C4H6S4 [#14] was studied in vdW-DF2, where its mean atomic volume equals 13.7 Å^3/atom. Experimentally, C4H6S4 (P21/c) has a volume of 13.47 Å³/atom (293 K, diffraction).
Within PET-MAD-S 1.6 (machine-learned potential), Cd3Au4Sc2 [#164] is found to have a mean atomic volume of 19.3 Å^3/atom.
Within CHGNet 0.3.0 (machine-learned potential), A15 SnV3 [#223] (-1% biaxial strain parallel to (111)) is found to have a mean atomic volume of 15.2 Å^3/atom. Measurements on unstrained SnV3 (Pm-3n) find a volume of 15.44 Å³/atom (diffraction).
Al2GaIn3Sb6 [#8] (ordered, space group Cm, 50% unlike pairs) was studied in HSE06 hybrid DFT, where its mean atomic volume equals 32.0 Å^3/atom.
Within GFN1-xTB (tight binding), InGa2Al2P5 [I-4m2] is found to have a mean atomic volume of 22.7 Å^3/atom.
Mn6BSi2 [#189] (ferromagnetically ordered) was studied in rMS-RPBEl, where its mean atomic volume equals 11.7 Å^3/atom.
Within MACE-MPA-0 (machine-learned potential), YTaGe [P4/nmm] is found to have a mean atomic volume of 21.6 Å^3/atom.
Ru2Ge3 [#167] (+1% biaxial strain parallel to (10-10)) was studied in HSE06 hybrid DFT, where its mean atomic volume equals 16.9 Å^3/atom. In experiments on unstrained Ru2Ge3 (Pbcn), the volume is 14.68 Å³/atom (diffraction).
Ge5Si3C6 [Cm] was studied in PET-OMat-S (machine-learned potential), where its mean atomic volume equals 13.0 Å^3/atom.
AgPdZrMg [#216] was studied in DFT (PBEsol), where its mean atomic volume equals 17.7 Å^3/atom.
ordered MgZr0.5Ti0.5O3 [#146] (-1.2% biaxial strain parallel to (11-20)) was studied in CHGNet 0.3.0 (machine-learned potential), where its mean atomic volume equals 11.0 Å^3/atom.
CuNi2Sc3 [#164] was studied in r2SCAN meta-GGA, where its mean atomic volume equals 16.0 Å^3/atom.
Within DFT (PBEsol), InZr6Hf [#38] (-1.6% uniaxial deformation along [001]) is found to have a mean atomic volume of 21.8 Å^3/atom.
Bi5V2O12 [#12] (AFM, alternating (110) planes) was studied in r2SCAN meta-GGA, where its mean atomic volume equals 14.2 Å^3/atom.
Within WC, Ag2Ba [#191] is found to have a mean atomic volume of 28.5 Å^3/atom. Experiment gives Ag2Ba (Imma) a volume of 27.99 Å³/atom (293 K, diffraction).
ordered CdS0.4Se0.2Te0.4 [#166] was studied in r2SCAN meta-GGA, where its mean atomic volume equals 24.0 Å^3/atom.
Nb2Pd2GeSi [Pmc21] was studied in HSE06 hybrid DFT, where its mean atomic volume equals 15.3 Å^3/atom.
Cr2Re3 [#123] was studied in DFT (PBEsol), where its mean atomic volume equals 13.3 Å^3/atom.
ordered W0.75Mo0.25SeTe [#8] (-1% uniaxial deformation along [100]) was studied in r²SCAN+D3(BJ), where its mean atomic volume equals 23.1 Å^3/atom.
ZnIn2Se4 [R3m] (+1% biaxial strain in the (0001) plane) was studied in r²SCAN+D3(BJ), where its mean atomic volume equals 26.4 Å^3/atom. Experimentally, unstrained ZnIn2Se4 (I-4) has a volume of 26.60 Å³/atom (diffraction).
Al4MoLa [#51] was studied in r2SCAN meta-GGA, where its mean atomic volume equals 19.9 Å^3/atom.
Within PET-OMat-S (machine-learned potential), Pt5Mn3 [#10] (-0.5% biaxial strain parallel to (001)) is found to have a mean atomic volume of 15.0 Å^3/atom.
CoFe2Mn [#139] was studied in HSE06 hybrid DFT (remark: doubtful: it relaxed to a cell whose proportions differ from the given one's by over 8%), where its mean atomic volume equals 13.3 Å^3/atom.
stannite SnHgCu2S4 (-3% biaxial strain parallel to (001)) was studied in r²SCAN-L, where its mean atomic volume equals 21.2 Å^3/atom.
Within DFT (PBEsol), Ta3Si4Ge2 [#5] is found to have a mean atomic volume of 14.9 Å^3/atom.
Within r²SCAN+D4, Ca3In2O6 [I4/mmm] (at 12 GPa) is found to have a mean atomic volume of 13.2 Å^3/atom.
Within DFT (PBEsol), In6BP2Sb5 [#160] is found to have a mean atomic volume of 30.0 Å^3/atom.
Within HISS, palladosilicide (palladium silicide) (+1% biaxial strain parallel to (10-10)) is found to have a mean atomic volume of 13.9 Å^3/atom. When unstrained Pd2Si (P-62m) is measured, the volume is 13.94 Å³/atom (diffraction).
Within r²SCAN+D3(BJ), C10H6N2O4 [#2] (1.5 GPa) is found to have a mean atomic volume of 9.0 Å^3/atom. In experiments on C10H6N2O4 (P-1) at ambient pressure, the volume is 10.78 Å³/atom (diffraction).
Within DFT (PBEsol), Ir5Ag2 [#139] is found to have a mean atomic volume of 14.7 Å^3/atom.
Ba2CdN2 [I4/mmm] (+0.5% uniaxial strain along [110]) was studied in DFT (PBEsol), where its mean atomic volume equals 23.4 Å^3/atom.
CdSe [R-3m] was studied in rev-vdW-DF2, where its mean atomic volume equals 27.4 Å^3/atom. Experiment gives CdSe (P63mc) a volume of 28.05 Å³/atom (diffraction).